First-principles data

DFT-PBEsol predicts that cubic perovskite AgMgF3 has a theoretical smallest direct gap of 2.526 eV.

HSE06@PBE predicts that Hf2As2S (P-3m1) has a theoretical smallest direct gap of 1.441 eV.

HSE06@PBE predicts that ZrSSe (P3m1) has a theoretical smallest direct gap of 2.274 eV.

GW (G0W0 from PBE) gives zinc-blende CdS (F-43m) (+1.5% biaxial strain in the (111) plane) a theoretical smallest direct gap of 1.808 eV. When unstrained CdS (sphalerite, F-43m) is measured, the band gap is 2.42 eV (298 K).

B3LYP predicts that gallium mononitride (P6_3/mmc) (in the AlN lattice) has a theoretical smallest direct gap of 3.960 eV. In experiments on unstrained GaN (wurtzite, P63mc), the band gap is 3.4 eV (optical).

GW (G0W0 from PBE) gives B1 lithium chloride a theoretical smallest direct gap of 9.058 eV. Measurements on LiCl (Fm-3m) find a band gap of 9.4 eV (NaCl structure).

DFT-HSE06 predicts that PbTiO2Se (P4/mmm) (remark: doubtful: the step to a band edge, which was taken from another method's bands, may not hold here) has a theoretical smallest direct gap of 0.584 eV.

DFT-HSE06 predicts that zirconium tin oxide (ZrSnO4) (Cmmm) has a theoretical smallest direct gap of 4.056 eV.